DFT results

| Crystal | Space group | experiment | Functional | Result |
|---|---|---|---|---|
| monoclinic Ca3Co2Si4O14 | No. 15 | - | DFT-HSE06 | calculated direct gap E_g^dir 2.87 eV |
| tetragonal Cs2Rb2OI2 | No. 139 | - | DFT-HSE06 | calculated direct gap E_g^dir 2.36 eV; calculated SOC-corrected band gap 2.36 eV; calculated min. direct gap (incl. SOC) 2.36 eV |
| InPS4 | C2/m | InPS4 (I-4): band gap 3.44 eV | DFT-HSE06 | calculated direct gap E_g^dir 2.54 eV; calculated SOC-corrected band gap 2.32 eV |
| rhombohedral antimony(III) selenide | No. 166 | Sb2Se3 (orthorhombic, (Sb2Se3)n ribbons along c, Pnma): band gap 1.29 eV (single crystal, 300 K, optical absorption); Sb2Se3 (orthorhombic, Pnma): smallest direct gap 1.17 eV (298 K) | GW (G0W0@HSE06) | calculated direct gap E_g^dir 0.42 eV; Z_VBM 0.76; QP renormalization factor Z_CBM 0.78; calculated SOC-corrected band gap 0.30 eV; calculated min. direct gap (incl. SOC) 0.30 eV |
| monoclinic BiIn2AlSe6 | No. 15 | - | DFT-HSE06 | calculated direct gap E_g^dir 1.99 eV; calculated SOC-corrected band gap 1.59 eV; calculated min. direct gap (incl. SOC) 1.74 eV |
| orthorhombic AgMnPdO4 | No. 74 | - | DFT-HSE06 | calculated direct gap E_g^dir 1.90 eV |
| Na2BaThF8 | C2 | - | DFT-r2SCAN | calculated direct gap E_g^dir 7.66 eV; calculated SOC-corrected band gap 7.47 eV |
| monoclinic SrFePuN3 | No. 11 | - | DFT-r2SCAN | calculated direct gap E_g^dir 0.64 eV; calculated SOC-corrected band gap 0.46 eV |